With DFT-PBEsol, we obtain for a sheet of Sb2Te3 an IP of 4.95 eV. Calculations on NbS4W [P-6m2, no. 187] (+3% isotropic strain within the (0001) plane) with PBE+D3(BJ) yield a lattice strain perpendicular to the (0001) planes of -0.679 %. With DFT-PBE, we obtain for potassium telluride (K2Te) [Fm-3m, no. 225] (-1% isotropic strain within the (110) plane) a density of 2.474 g cm⁻³, a mean NN distance of 3.540 angstrom, a smallest first-neighbour distance of tellurium of 3.540 angstrom, a maximum first-shell bond length around tellurium of 3.567 angstrom and a lattice strain perpendicular to the (110) planes of 0.784 %. Experiment gives unstrained K2Te (Fm-3m) a density of 2.5 g/cm³. Calculations on C6Cs2IrLiN6 [Fm-3m, no. 225] (+1.2% isotropic strain within the (001) plane) with DFT-PBEsol (remark: doubtful) yield a hole effective mass mh* harmonically averaged over directions of 2.185 m0. Calculations on lead zirconate (PbZrO3) [P4mm, no. 99] (with the lattice vectors of PbTiO3) with rev-vdW-DF2 yield an average electron effective mass of 0.30 m0. Calculations on tin(II) bromide (SnBr2) [P42/mnm, no. 136] with AM05 yield a cell volume per atom of 36.7 Å3/atom. With DFT (r2SCAN), we obtain for CNTi2 [Pmm2, no. 25] (+1.6% strain applied along the [010] axis) a unit-cell parameter a of 2.675 angstrom, a b-axis length of 3.022 angstrom, a c-axis lattice parameter of 5.126 angstrom, a density of 4.879 g cm⁻³, a mean NN distance of 2.173 angstrom and a smallest first-neighbour distance of carbon of 2.169 angstrom. With DFT-PBEsol, we obtain for Hg6SSe5 [P3m1] a density of 7.931 g cm⁻³, a mean NN distance of 2.632 angstrom, a unit-cell parameter a of 4.314 angstrom, a c-axis lattice parameter of 21.18 angstrom and an average of the 4 shortest interatomic distances from the Hg site of 2.644 angstrom. Calculations on AlBN2 [P3m1] (-1.5% biaxial strain in the (0001) plane) with DFT-PBE (remark: without LO-TO splitting) yield a top zone-centre optical mode of 1136 cm-1. Calculations on ordered In0.5Ga0.5As [Pm, no. 6] with PBE+D3(BJ) yield a formation energy per atom of -0.22 eV per atom. With SevenNet-0 (machine-learned potential), we obtain for FeNi6Al [P4/mmm] a K0 of 186 GPa. With Stillinger-Weber (force field), we obtain for zinc-blende HgSe [F-43m] (at 0.5 GPa) (remark: without LO-TO splitting) a top zone-centre optical mode of 218 cm-1. Experimentally, HgSe (F-43m) at ambient pressure has a highest zone-centre phonon of 133 cm⁻¹ (90 K, Raman scattering). Calculations on a sheet of AgP2BiTe6 with HSE06+D3(BJ) (remark: doubtful) yield an electron affinity χ of 4.38 eV. Calculations on HgSe4Y2 [P3m1, no. 156] (1.5 GPa) with hybrid DFT (HSE06) yield a calculated band-gap energy of 0.79 eV. With DFT-PBE, we obtain for AgW [Pm-3m, no. 221] (remark: without LO-TO splitting) a top zone-centre optical mode of 153 cm-1. Calculations on Au2CoPtSi4 [Pm, no. 6] (with the lattice vectors of PtPd2CoSi4) with DFT-PBEsol yield a density of electronic states g(E) within roughly 0.2 eV on either side of the Fermi level of 0.365 states/eV per atom.